Simulation summary

- ordered Ta0.4Nb0.6N (C2/m): SevenNet-l3i5 (machine-learned potential) volume 11 A^3/atom
- PbTe, atomically thin sheet: optB88-vdW calculated minimum direct band gap 1.329 eV
- L11 NiCu (R-3m), -1% biaxial strain in the (0001) plane: DFT-LDA (remark: doubtful) electronic DOS in a window of about ±0.2 eV centered on the Fermi energy 0.801 states/eV per atom
- Nb3AsP2 (Cc): r²SCAN formation energy -1.0 eV/atom
- LaYTaNbO8 (P2): GGA-PBEsol hole effective mass (harmonic mean over directions) 1.855 m_e
- antifluorite Li2Te: HSE06@PBE calculated E_gap 3.2 eV
- wurtzite CdTe (P63mc): GGA-PBEsol volume 34 A^3/atom [experimental value: CdTe (F-43m): volume = 34.01 Å³/atom (diffraction)]
- Au2NiAg (F-43m): GGA-PBE (remark: doubtful) electronic DOS in a window of about ±0.2 eV centered on the Fermi energy 0.522 states/eV per atom